[PBEsol+D3(BJ)] monoclinic BeMg3SeTe3 (Cm): computed band gap = 1.90 eV
[HSE12s] tetragonal Tl2SrSnTe4 (I-42m): computed band gap = 1.03 eV
[HSEsol+SOC] hexagonal CaHOBr (P6_3mc): computed band gap = 5.53 eV
[DFT-r2SCAN] tetragonal Zr2CuH2 (I4/mmm): computed band gap = 0.00 eV
[DFT (LDA)] hexagonal ErHBr2 (P6_3/mmc): computed band gap = 0.00 eV
[DFT-HSE06] tetragonal In2AlP2As (I-4m2): computed band gap = 1.69 eV
[DFT-PBEsol] tetragonal diindium pentatelluride (I4/m): computed band gap = 0.75 eV
[OFR2] tetragonal Mg3Sc2Au2Zn (P-4m2): computed band gap = 0.00 eV
[DFT-PBEsol] rhombohedral Ru2CoAl4 (R-3m), +2% uniaxial strain along [11-20], other dimensions held: computed band gap = 0.00 eV
[HSE06+D3(BJ)] Si3GeS4Se4 (P1): computed band gap = 2.96 eV
[DFT-r2SCAN] rhombohedral NaAgCl6 (R-3): computed band gap = 0.47 eV
[HISS] orthorhombic bismuth niobate (Cmc2_1), +2.25% uniaxial strain along [010]: computed band gap = 4.29 eV; vs experiment: unstrained BiNbO4 (phase not stated): band gap 2.6 eV
[DFT (LDA)] tetragonal cadmium germanium nitride (I-4m2): computed band gap = 0.00 eV
[DFT (LDA)] trigonal In4Al2AsBi5 (P3m1): computed band gap = 0.00 eV
[DFT-HSE06] BaTe3 (P-421m): computed band gap = 1.16 eV
[DFT-r2SCAN] monoclinic BeCu2GeSeS3 (Cm): computed band gap = 0.44 eV
[WC] ZnSnSb2 (I-42d), -3% uniaxial strain along [110]: computed band gap = 0.00 eV; vs experiment: unstrained ZnSnSb2 (chalcopyrite, I-42d): band gap 0.4 eV (298 K)
[HISS+SOC] orthorhombic Y2Fe4Si3Ge (Amm2), +2.4% biaxial strain in the (001) plane, other dimensions held: computed band gap = 0.00 eV
[DFT-HSE06] orthorhombic BaLaPd6Au4 (Immm): computed band gap = 0.00 eV
[DFT-HSE06] orthorhombic Ag2Zn (Fmmm): computed band gap = 0.00 eV
[DFT-HSE06] chalcopyrite silver aluminium sulfide: computed band gap = 3.14 eV; vs experiment: band gap 3.13 eV (single crystal, room-temperature gap)
[optB88-vdW] orthorhombic BaAu2SiSe4 (I222): computed band gap = 0.78 eV
[revPBE0+SOC] FrKCl2 (R-3m): computed band gap = 6.66 eV
[DFT-HSE06] InGa2PAs2 (Imm2): computed band gap = 1.09 eV